CsCoO2 in I-42d, transition: Néel by PBE+U linear response, Monte Carlo → Néel temperature from linear-response theory 735 K; vs measured: CsCoO2 (Cmce): Néel temperature 423.7 K (by muon-spin relaxation)
Fr9Mn2O2F9 in Cmcm by r2SCAN+U (remark: the magnetic order is undecided) → net spin moment 0.00 Bohr magnetons per atom
Tl2MgSiTe4 in I-42m by HSEsol → theoretical band-gap energy 0.90 eV
Rh8Ag4Te5 in I4/m by r2SCAN → net spin moment 0.00 Bohr magnetons per atom
Mn2Co3CuAl2 in Pn-3m by r2SCAN → theoretical band-gap energy 0.00 eV
SrMg2N2 in P-3m1 by r2SCAN+rVV10 → shear modulus 79 GPa, Young's modulus 189 GPa
RbBiMgPdO6 in P312 by HSE06 → theoretical band-gap energy 3.60 eV
Pb3ZrF10 in Cmcm by DD-r2SCANH with spin-orbit coupling → lowest direct band-to-band transition energy minus band gap in DD-r2SCANH 0.09 eV
NaNbSe2 in P63/mmc by HSE06+D3 → E_form -1.23 eV/atom
Zr2Mn3Cu in R-3m by r2SCAN → E_form -0.15 eV/atom
PaAl3 in I4/mmm by r2SCAN → shear modulus 54 GPa, Young's modulus 135 GPa
NiMnFeF6 in P312 by PBE → calculated density 4.29 g/cm3, energy relative to competing phases 125 meV/atom, E_coh per atom 4.22 eV/atom
TcO2·2H2O in C2/m by r2SCAN+rVV10 → E_form -1.22 eV/atom
FeSbSe in P21/c by HSE06 → theoretical smallest valence-to-conduction band separation at the same k-point 1.43 eV
MgPtSn2 in Fm-3m by r2SCAN → calculated density 9.20 g/cm3, E_coh per atom 3.56 eV/atom, DOS at the Fermi level 0.34 per eV per atom
Na7Gd3O6(O2)2 in P-3m1 by r2SCAN → maximum atomic magnetic moment μ_max 6.86 μ_B, net magnetization 0.00 T, energy by which FM order is favored over the best competing order -4.7 meV per magnetic atom